Calculated properties

Compound  Space group  Case  Functional  Remark  Result  measured
orthorhombic WNi₂  Immm  -  AM05  -  N(E) within ~0.2 eV of EF 0.612 states/eV per atom; Fermi velocity averaged over the Fermi surface 4.088 10⁵ m/s  -
rhombohedral SrHfO₃  R3̄c  -  DFT (PBEsol)  -  ΔEf -3.51 eV atom⁻¹  SrHfO3 (monoclinic): formation enthalpy = -1783.6 kJ/mol (298 K)
orthorhombic Nb₅Pd  Cmmm  -2% biaxial strain in the (010) plane  DFT (r2SCAN)  -  unit-cell edge length a 4.566 Å; cell parameter along the b axis 13.81 Å; unit-cell parameter c 3.254 Å; calculated density 9.244 g/cm3; mean distance to the closest neighbouring atom 2.787 Å; distance from niobium to the closest atom in its first coordination shell 2.771 Å  -
CsNaZn2P2  P-3m1  -  GW (G0W0@r²SCAN)  -  calculated bandgap 1.43 eV  -
rhombohedral Mg₂Zn₅STe₆  R3m  -  DFT (PBEsol)  -  calculated density 4.964 g/cm3; mean distance to the closest neighbouring atom 2.592 Å; unit-cell edge length a 4.280 Å; average nearest-neighbor distance at the 4-coordinate Mg site 2.734 Å  -
monoclinic Pb₃SSe₂  C2/m  -  SOGGA  -  V/N 27.1 Å^3/atom  -
orthorhombic HfTi₂Os₃Al₆  Imm2  -  DFT (PBEsol)  -  calculated smallest direct gap 0.176 eV  -
tetragonal Co₄NiAu  P4/mmm  -  DFT (r2SCAN)  -  net spin moment 1.39 μB per atom  -
trigonal CaIn₂Ga₂  P3̄m1  -  PET-OMAD-S (machine-learned potential)  -  ΔEf -0.23 eV atom⁻¹  -
2H-SiC  -  +4.5% shear strain between [1-100] and [0001]  PET-OMAD-S (machine-learned potential)  -  lattice thermal conductivity at 300 K, averaged over x, y and z 458.9 W m-1 K-1; phonon thermal conductivity perpendicular to the c-axis at 300 K 489.6 W m-1 K-1; c-axis κ_lat at 300 K 397.4 W m-1 K-1; orientation-averaged phonon thermal conductivity at 300 K for isotopically pure material 516.9 W m-1 K-1  unstrained SiC (6H, P63mc): thermal conductivity = 273 W/(m K) (single crystal, along c, 300 K, semi-insulating); unstrained SiC (phase not stated): thermal conductivity = 4.9 W/(cm K), or 490 W/(m K) (substrate); unstrained SiC (α, P63mc): thermal conductivity = 490 W/(m K) (in the basal plane)
rock-salt InP  Fm-3m  -  DFT (LDA)  without LO-TO splitting  maximum zone-center phonon frequency (no LO-TO splitting) 178 cm⁻¹  InP (zinc blende (B3), F-43m): highest zone-centre phonon = 306.9 cm⁻¹ (confocal micro-Raman)
tetragonal Cd₅Ag  P4/mmm  -  DFT (PBEsol)  -  N(E) within ~0.2 eV of EF 0.378 states/eV per atom; orientationally averaged unscreened plasma frequency 9.354 eV; unscreened plasma energy in the basal plane 9.438 eV; unscreened plasma frequency along c 9.182 eV; product of resistivity and electron mean free path, averaged over directions 7.931 10⁻¹⁶ Ω m²; (ρλ)_ab 7.781 10⁻¹⁶ Ω m²  -
rhombohedral Pb₃Hg₂SeTe₄  R3̄m  -  DFT (PBEsol)  without LO-TO splitting  maximum zone-center phonon frequency (no LO-TO splitting) 126 cm⁻¹  -
orthorhombic Zr₃Co₄Ge₄  Immm  -  r²SCAN+rVV10  -  N(E) within ~0.4 eV of EF 0.673 states/eV per atom  -
TiIr  Cmmm  -  MACE-MPA-0 (machine-learned potential)  -  bulk modulus K 218 GPa  -
RbB2NbO6  R-3  -  r²SCAN+D3(BJ)-ATM  doubtful  CBM effective mass 1.04 m_e  -